First-principles data

According to r²SCAN+SOC, Au2Cu3InSn6(10-10) surface in P-3m1 (11.2 Å thick) has an average DOS within approximately ±0.2 eV of the Fermi level of 0.376 states/eV per atom.
According to DFT-PBEsol, V3Zn2N(001) surface in P4132 (9.7 Å thick) has an electron work function of 4.10 eV.
At the WC level, a neutral Ta vacancy (8-fold site) in MgTiTa2O8 in C2 (48-atom cell, from the pure elements) (remark: doubtful: it includes the strain energy of another functional's geometry) shows a ΔEf of 16.72 eV.
According to DFT-HSE06, CdZnS2(110) surface in Pmn21 (10.2 Å thick) has a calculated minimum direct energy gap of 2.827 eV.
At the DFT-HSE06 level, SnGe7Se3Te5 in Pm shows a calculated widest band gap in the vicinity of the Fermi level of 0.412 eV and a calculated HOMO-LUMO gap of 0.412 eV.
At the EV93 level, a neutral Sb vacancy (site 1 of 2) in VSb2Se4 in C2/m (28-atom cell) shows a total spin magnetic moment of the cell of 8.99 μ_B and a largest single-site spin moment (m_max) of 2.409 μ_B.
At the DFT-r2SCAN level, Rb2VCl4Br2 in I4/mmm shows a formation energy per atom of -1.77 eV per atom.
At the DFT-HSE06 level, the (100) surface of GaTaO4 in I41md (9.8 Å film) shows a surface formation energy of 1.06 J/m2.
According to DFT-r2SCAN, ScTi5Co6 in C2/m has a length of lattice vector a of 7.390 Å, a unit-cell edge length b of 12.78 Å and a lattice parameter c of 4.258 Å.
According to DFT-r2SCAN, Sc4AsS2 in Cmcm has a V/N of 19.3 Å³ per atom.
At the DFT-HSE06 level, the (100) surface of RaAg2SnSe4 in I222 (10.5 Å film) (remark: doubtful: the cells may differ in a second way, such as a distortion that only some of them made, so their differences needn't come from the stated change) shows an electron affinity of 4.15 eV.
According to r²SCAN+rVV10, a sheet of TiSnPtS6 in R3 (1 layer) (remark: doubtful: it includes the strain energy of another functional's geometry) has a formation energy per atom of -0.76 eV per atom.
According to DFT-r2SCAN, substitutional Pd on the Ru site in CaRu2Ga3 in Cmcm (substitution level 1/8) has a length of lattice vector a of 9.669 Å, a unit-cell edge length b of 7.802 Å, a lattice parameter c of 5.748 Å, an average bond length at the dopant site (8 nearest neighbors) of 2.641 Å and a volume change per atom of 0.189 %.
According to DFT (LDA), a slab cut parallel to the (001) plane of PdNi (film thickness ~9 Å, {311}-oriented with respect to the parent cubic axes) has an average DOS within approximately ±0.2 eV of the Fermi level of 1.583 states/eV per atom, a spin polarization near the Fermi level of -71.51 % and a largest single-site spin moment (m_max) of 0.822 μ_B.
According to LDA+U, substitutional Pd on the Zn site in pyrite-type zinc peroxide (substitution level 1/16) has a total spin magnetic moment of the cell of 1.998 μ_B and a largest single-site spin moment (m_max) of 1.148 μ_B.
At the r²SCAN+D3(BJ) level, a sheet of RhClI2 in C2/m (2 layers) shows a calculated minimum direct energy gap of 1.279 eV.
At the DFT-r2SCAN level, substitutional Ni on the Fe site in iron monoboride (FeB) in Cmcm (substitution level 1/12) shows a substitution energy of 0.29 eV.
At the HISS level, BaAg4Sb2 in P42/mnm shows an average DOS within approximately ±0.4 eV of the Fermi level of 0.145 states/eV per atom.
At the DFT-r2SCAN level, NaMoF6 in Fm-3m shows a length of lattice vector a of 8.305 Å, a mass per unit volume of 2.701 g/cm3, an average distance from each atom to its closest neighbor of 1.933 Å and a minimum atomic pair distance r_min of 1.886 Å. Experimentally, it has a = 8.194 Å (powder X-ray diffraction).
At the PBEsol+SOC level, substitutional Cr on the Fe site in skutterudite EuFe4P12 (substitution level 1/8) shows an average DOS within approximately ±0.4 eV of the Fermi level of 0.606 states/eV per atom, a total spin magnetic moment of the cell of 15.21 μ_B, a largest single-site spin moment (m_max) of 6.321 μ_B and a largest absolute orbital contribution to an atom's magnetic moment of 0.466 μ_B.
At the DFT-r2SCAN level, substitutional vanadium on the Ta site (site 2 of 2) in Ta2WMoN4 in P2/m (substitution level 1/8) shows a substitution energy of -0.10 eV.
At the DFT-r2SCAN level, substitutional In on the Sc site in ScZrTe in P4/nmm (substitution level 1/8) shows a substitution energy of 2.59 eV.
According to DFT-PBEsol, substitutional W on the vanadium site in Ti2VMoC4 in R3m (substitution level 1/4) has a substitution energy of 0.78 eV.
At the r²SCAN0 level, In3GaSeS3 in Pm shows a calculated widest band gap in the vicinity of the Fermi level of 3.084 eV and a calculated HOMO-LUMO gap of 3.084 eV.
At the PET-MAD-S 1.6 (machine-learned potential) level, AuAgSb(110) surface in F-43m (9.1 Å thick) shows a surface formation energy of 0.52 J/m2.
At the PBEsol+SOC level, a neutral vacancy on the Ga sublattice in YGaF6 in Fm-3m (supercell of 32 atoms) shows a total spin magnetic moment of the cell of 2.998 μ_B, a largest single-site spin moment (m_max) of 0.430 μ_B and a largest absolute orbital contribution to an atom's magnetic moment of 0.012 μ_B.
According to DFT (LDA), YMn2PN(100) surface in Cmcm (3.6 Å thick) has a net magnetic moment μ of 1.69 μB per atom.
According to HSEsol, the (110) surface of IrRhZnSn in F-43m (8.8 Å film) has an electron work function of 4.94 eV.
At the DFT-HSE06 level, a slab cut parallel to the (110) plane of Ru3Ir2NiAl2 (ca. 8 Å thick, in the ordered crystal's own setting, outermost Al sites occupied by Cu) shows a calculated E_gap of 0.00 eV.
According to DD-RSH-CAM, a neutral vacancy on the Te sublattice (6-fold site) in ScAgTe2 in R3m (supercell of 28 atoms) has a calculated widest band gap in the vicinity of the Fermi level of 1.683 eV and a calculated HOMO-LUMO gap of 1.683 eV.
At the DFT-PBEsol level, substitutional Sn on the Mg site (4-fold site) in magnesium orthosilicate (Mg2SiO4) in Cmc21 (substitution level 1/20) shows a substitution energy of 5.64 eV.
According to DFT-r2SCAN, substitutional Ga on the Al site in L21 TiCo2Al (substitution level 1/8) has a substitution energy of 0.42 eV.